| formula | space group | system | functional | calculated energy band gap [eV] | observed |
|---|---|---|---|---|---|
| Hf2SnSiO8 | P-1 | - | HSE06@PBE | 4.85 | - |
| rhombohedral Ru3W | R-3m | - | r²SCAN+rVV10 | 0.00 | - |
| hexagonal WS2 | P6_3/mmc | - | r²SCAN+D3(BJ)-ATM | 1.17 | band gap = 1.35 eV (2H) |
| hexagonal Rb2Te | P6_3/mmc | - | HSE06@PBE | 2.50 | Rb2Te (phase not stated): band gap = 3.3 eV |
| orthorhombic HgCdS2 | Pmm2 | - | PBE0@PBE | 1.73 | - |
| monoclinic TiSiO4 | C2 | biaxially strained by +1% in the (001) plane | DFT (PBEsol) | 3.87 | - |
| tetragonal Zr2SrBaO6 | I-42m | - | HSE06@PBE | 5.38 | - |
| ScGe2SbS5 | - | 2D slab | hybrid DFT (HSE06) | 1.19 | - |
| Ge2CO2 | I-4m2 | -2.4% biaxial strain in the (001) plane, other dimensions held | DFT (LDA) | 1.93 | - |
| tetragonal HgBr2 | P4_2/nmc | -3% equibiaxial strain in (001), other strain components zero | GW (G0W0 from PBE) | 2.25 | unstrained HgBr2 (Cmc21): band gap = 3.3 eV |
| rhombohedral AlB5N6 | R32 | - | PBE+D3(BJ) | 3.77 | - |
| tetragonal FeCuSe2 | P-42m | biaxially strained by +3% in the (001) plane | DFT (PBE) | 0.00 | - |